Computed values

tetragonal Ca2AuIn intermetallic [P4/mmm] / r²SCAN / V/N: 26 Å³ per atom
trigonal BaInPbH (barium indium lead hydride) [P3m1] / HSE / V/N: 28 Å³ per atom
Hf2Si [I4/mcm] / r²SCAN / V/N: 19 Å³ per atom
monoclinic Na2MgSiO4 [Pc] / r²SCAN / V/N: 13 Å³ per atom; vs experiment: volume 12.65 Å³/atom (diffraction)
orthorhombic KAg2P (potassium silver phosphide) [Fddd] / r2SCAN+rVV10 / V/N: 29 Å³ per atom
tetragonal HfAu4 intermetallic [I4/m] / r²SCAN / V/N: 18 Å³ per atom
tetragonal SrCu2P2 (strontium copper phosphide) [I4/mmm] / r²SCAN / V/N: 17 Å³ per atom
trigonal Ba2GeI6 [P-3] / r2SCAN+rVV10 / V/N: 39 Å³ per atom
tetragonal Mg6CoGe2H6 [I4/mmm] / r²SCAN / V/N: 13 Å³ per atom
tetragonal CsPd5CdS2 (cesium palladium cadmium sulfide) [P4/mmm] / GGA-PBEsol / V/N: 19 Å³ per atom
GaAlSb2 [R3m] / r²SCAN / V/N: 29 Å³ per atom
orthorhombic CsGa2SnGe3Te2 [Amm2] / GGA-PBEsol / V/N: 30 Å³ per atom
monoclinic SrBeAsP [P21/m] / r²SCAN / V/N: 20 Å³ per atom
monoclinic InTe (indium telluride) [C2/m] / r2SCAN+rVV10 / V/N: 35 Å³ per atom; vs experiment: InTe (Fm-3m): volume 29.22 Å³/atom (diffraction)
monoclinic Li2TiS3 (lithium titanium sulfide) [C2/c] / r2SCAN+rVV10 / V/N: 16 Å³ per atom
rhombohedral PbB2O4 [R-3] / r²SCAN / V/N: 13 Å³ per atom
MgPt [Pm-3m] / r²SCAN / V/N: 15 Å³ per atom
triclinic RaBe2Cl6 (radium beryllium chloride) [P1] / r2SCAN+rVV10 / V/N: 23 Å³ per atom
trigonal La2CBr2 [P-3m1] / r2SCAN+rVV10 / V/N: 28 Å³ per atom
orthorhombic KBaVO4 (potassium barium vanadium oxide) [Pnma] / r²SCAN / V/N: 17 Å³ per atom; vs experiment: volume 16.99 Å³/atom (diffraction)
WReFe [P3m1] / r²SCAN / V/N: 14 Å³ per atom
tetragonal LuSbTe [P4/nmm] / GGA-PBEsol / V/N: 26 Å³ per atom
trigonal La4O5S [P-3m1] / r²SCAN / V/N: 18 Å³ per atom
NaNO2 [Imm2] / r2SCAN+rVV10 / V/N: 13 Å³ per atom; vs experiment: volume 13.92 Å³/atom (diffraction)